When Cu16AsP15N32 (I-4, #82) is calculated with r2SCANh, the volume is 9.6 Å³ per atom.
When ReZn15Sn16Sb16P16 (P1, #1) is calculated with r2SCAN+rVV10, the volume is 26.4 Å³ per atom.
When Ba2NdBiO6 (C2/m, #12) is calculated with r²SCAN, the volume is 16.7 Å³ per atom.
We ran r²SCAN on CeZrSb (I4/mmm, #139) and found that its volume is 27.6 Å³ per atom.
When CuIn2AsTe2 (I-4m2) is calculated with r2SCAN+rVV10, the volume is 29.3 Å³ per atom.
We ran r²SCAN on Li12PtPa3Se16 (C2, #5) and found that its volume is 21.7 Å³ per atom.
We ran r2SCAN+rVV10 on Ge2SiAs3 (C2/m, #12) and found that its volume is 23.3 Å³ per atom.
When Ca27(SeO)(O2)26 (I4mm, #107) is calculated with r²SCAN, the volume is 12.6 Å³ per atom.
We ran r²SCAN on HfZrAs (Pnnm, #58) and found that its volume is 20.0 Å³ per atom.
Experimentally, TaS2 (P63/mmc) has a volume of 19.18 Å³/atom (diffraction). When 2H-tantalum(IV) sulfide is calculated with r2SCAN+D4, the volume is 19.8 Å³ per atom.
We ran r2SCAN+rVV10 on Sr4UN4 (C2/m, #12) and found that its volume is 22.6 Å³ per atom.
When Er3Co11B4 (P6/mmm, #191) is calculated with r²SCAN, the volume is 11.6 Å³ per atom.